Calculated properties

Li4PH (I41/a), (001) surface, 6.0 Å film
functional: WC
CBM depth below vacuum: 1.8 eV

magnesia, (110) surface plane, t<sub>film</sub> = 19.3 Å
functional: LDA
CBM depth below vacuum: 2.9 eV
observed: MgO (rocksalt, Fm-3m): electron affinity 0.85 eV (300 K)

Ga<sub>3</sub>As<sub>2</sub>P (#119), (100) surface plane, t<sub>film</sub> = 4.0 Å
functional: PBE0@PBE
CBM depth below vacuum: 3.0 eV

Al2PAs (R3m), (11-20) surface, 3.9 Å film
functional: r2SCAN
CBM depth below vacuum: 3.6 eV

ZnO (F-43m), (110) surface, 8.2 Å film
functional: PBE+D4
CBM depth below vacuum: 4.7 eV
observed: ZnO (P63mc): electron affinity 4.5 eV

monoclinic InGaO<sub>3</sub> (#12), (100) surface plane, t<sub>film</sub> = 12.7 Å
functional: LDA
CBM depth below vacuum: 5.3 eV

ordered Sn<sub>0.25</sub>Si<sub>0.75</sub> (#42), (010) surface plane, H-passivated thin film, t = 19.3 Å
functional: r2SCAN
CBM depth below vacuum: 3.8 eV

LiC (#71), (010) surface plane, t<sub>film</sub> = 12.0 Å
functional: PBEsol
CBM depth below vacuum: 3.6 eV

SnPt<sub>2</sub>S<sub>2</sub>TeSe<sub>3</sub>, isolated sheet
functional: PBEsol
remark: doubtful
CBM depth below vacuum: 4.1 eV

theta-Al2O3 (C2/m), (100) surface, 17.4 Å film
functional: PBE0@PBE
CBM depth below vacuum: 1.8 eV
observed: Al2O3 (phase not stated): electron affinity 1.92 eV

Sb<sub>2</sub>SeTe<sub>2</sub> (#160), isolated sheet, 2-layer
functional: r2SCAN
remark: doubtful
CBM depth below vacuum: 4.9 eV

6H-zinc sulphide, (10-10) surface plane, t<sub>film</sub> = 4.4 Å
functional: LDA
CBM depth below vacuum: 4.2 eV
observed: ZnS (cubic, F-43m): electron affinity 3.9 eV (298 K)

tellurium dioxide (#19), (010) surface plane, t<sub>film</sub> = 9.9 Å
functional: HSE06@PBE
CBM depth below vacuum: 2.3 eV

tetragonal PWO, (001) surface plane, t<sub>film</sub> = 11.9 Å
functional: LDA
CBM depth below vacuum: 4.5 eV

TiSSe (P63mc), sheet, 1 layer
functional: LDA
remark: doubtful
CBM depth below vacuum: 6.0 eV

sodium tetrathiostannate (#114), (001) surface plane, t<sub>film</sub> = 3.5 Å
functional: WC
CBM depth below vacuum: 3.2 eV

ordered Sc<sub>0.5</sub>Al<sub>0.5</sub>N (#166), (11-20) surface plane, t<sub>film</sub> = 9.1 Å
functional: WC
CBM depth below vacuum: 2.8 eV

Ga3PAsSb (P3m1), (11-20) surface, 8.2 Å film
functional: PBE
CBM depth below vacuum: 3.9 eV

NaNO2 (Imm2), (010) surface, 13.6 Å film
functional: PBEsol
CBM depth below vacuum: 4.3 eV

tungsten disulphide (#194), isolated sheet, 2-layer
functional: r2SCAN+rVV10
CBM depth below vacuum: 4.0 eV
observed: WS2 (R3m): electron affinity 3.62 eV (film, 1 layer, inverse photoemission with UPS)

CdPbO2 (P21/m), (010) surface, 8.0 Å film
functional: PBE
CBM depth below vacuum: 3.0 eV

rhombohedral bismuth, (11-20) surface plane, t<sub>film</sub> = 6.9 Å
functional: LDA
CBM depth below vacuum: 4.6 eV

ordered MoTe<sub>1.25</sub>Se<sub>0.75</sub>, isolated sheet
functional: r2SCAN
remark: doubtful
CBM depth below vacuum: 4.0 eV

wurtzite BeTe (P63mc), (11-20) surface, 12.0 Å film
functional: PBEsol
CBM depth below vacuum: 3.2 eV